Simulation summary

formula	symmetry	case	observed	functional	volume per atom [Å³ per atom]
2H-WSe<sub>2</sub>	-	(0001) in-plane biaxial strain of +3%	unstrained WSe2 (P63/mmc): volume 20.15 Å³/atom (diffraction)	PBE+D3(BJ)	20.8
zinc fluoride (ZnF<sub>2</sub>)	Pnma	under 2.5 GPa	ZnF2 (P42/mnm) at ambient pressure: volume 11.55 Å³/atom (diffraction)	PBEsol	11.0
ZrGeSiO<sub>6</sub>	P2	-	-	MACE-MPA-0 (machine-learned potential)	18.7
Ca<sub>3</sub>Ga<sub>8</sub> intermetallic	Immm	-	-	r²SCAN+rVV10	20.9
C15 LaIr<sub>2</sub>	-	(001) in-plane biaxial strain of -4.5%	unstrained LaIr2 (Fd-3m): volume 18.92 Å³/atom (diffraction)	PET-OMAD-S (machine-learned potential)	18.1
lithium bismuth niobium oxide (Li<sub>2</sub>BiNbO<sub>6</sub>)	R-3	-	-	PBEsol	11.2
zirconium copper silicide (ZrCuSi<sub>2</sub>)	P4/nmm	(001) in-plane biaxial strain of -3%	-	AM05	14.6
lead ruthenium oxide (PbRuO<sub>3</sub>)	Pm-3m	-	-	PBEsol	12.1
ordered Sn<sub>0.5</sub>Ge<sub>0.5</sub>	F-43m	-	-	GFN1-xTB (tight binding)	28.3
ordered HfSn<sub>0.5</sub>Ge<sub>0.5</sub>O<sub>4</sub>	Immm	(001) in-plane biaxial strain of -2.4%	-	PBE	11.5
Zn2SSe	P3m1	-3.6% biaxial strain in the (0001) plane	-	MACE-MPA-0 (machine-learned potential)	20.9
ordered Hf<sub>0.5</sub>Zr<sub>0.5</sub>O<sub>2</sub>	Pc	(100) in-plane biaxial strain of +1.5%	-	SevenNet-l3i5 (machine-learned potential)	11.8
TaC	P63/mmc	started as wurtzite	TaC (Fm-3m): volume 11.04 Å³/atom (diffraction)	LDA	12.6
B2 W<sub>0.5</sub>Mo<sub>0.5</sub>	Pm-3m	(001) in-plane biaxial strain of +0.75%	-	EAM (force field)	16.0
Tl<sub>3</sub>Mg intermetallic	P6<sub>3</sub>/mmc	uniaxially strained by +3% along [11-20]	-	PET-OMAD-S (machine-learned potential)	26.6
scandium indium nitride (Sc<sub>2</sub>InN<sub>3</sub>)	I4/mmm	-	-	WC	11.7